{"compound": "tetragonal SrTiO3", "space_group": "I4/mcm", "measured": "volume 11.84 Å³/atom (diffraction)", "method": "r2SCAN", "volume [Å³ per atom]": 12.0}
{"compound": "Ga4PAs3", "space_group": "R3m", "method": "PBE", "lattice constant a [Å]": 4.021, "lattice constant c [Å]": 39.39, "density [g/cm³]": 4.827, "mean distance to the nearest neighbour [Å]": 2.446, "shortest distance between two atoms [Å]": 2.389}
{"compound": "SnSrS3", "space_group": "Pnma, no. 62", "system": "neutral vacancy on the Sn sublattice, pure-element reservoirs, 40-atom supercell", "method": "r2SCAN", "formation energy [eV]": 3.78}
{"compound": "SnGe4Si", "space_group": "P3m1, no. 156", "system": "neutral Ge antisite on the Si site, pure-element reservoirs, 24-atom supercell", "method": "r2SCAN", "formation energy [eV]": -0.13}
{"compound": "Ge2Y2Te5", "space_group": "P-3m1, no. 164", "system": "neutral vacancy on the Te sublattice (next to 3 Ge and 3 Y), simulation box of 36 atoms", "method": "rev-vdW-DF2", "mean outward shift of the defect site's first shell of neighbours [Å]": -0.234, "largest shift of a host atom [Å]": 0.597}
{"compound": "Ca2N", "space_group": "R-3m, no. 166", "method": "r2SCAN", "formation energy [eV per atom]": -0.91}
{"compound": "alpha-cristobalite SiO2", "space_group": "P43212", "measured": "SiO2 (phase not stated): band gap 9.0 eV (300 K)", "method": "PBE+D3", "theoretical band gap [eV]": 6.72}
{"compound": "Al2GaAsSb2", "space_group": "Imm2, no. 44", "system": "(010)-oriented surface, 12.7-Å-thick slab", "method": "PBEsol", "ionization potential [eV]": 4.79}
{"compound": "FeScLa2O6", "space_group": "P-6m2, no. 187", "system": "(11-20)-oriented surface, 5.7-Å-thick slab", "method": "PBE", "remark": "not the ground state", "density of states within about 0.2 eV of the Fermi level [states/eV per atom]": 0.211, "spin polarisation near the Fermi level [%]": -99.35, "largest spin moment on one atom [μB]": 3.212}
{"compound": "ScAgBr4", "space_group": "R-3m, no. 166", "method": "rVV10", "remark": "doubtful", "density of states within about 0.4 eV of the Fermi level [states/eV per atom]": 0.891}
{"compound": "ZrAs2", "space_group": "Pnma, no. 62", "method": "PBE", "density of states within about 0.4 eV of the Fermi level [states/eV per atom]": 0.191}
{"compound": "HfTa2Nb2C5", "space_group": "Cm", "system": "B substituting for C (next to 3 Nb and 3 Ta), 1 in 15", "method": "PBE", "substitution energy [eV]": 0.03}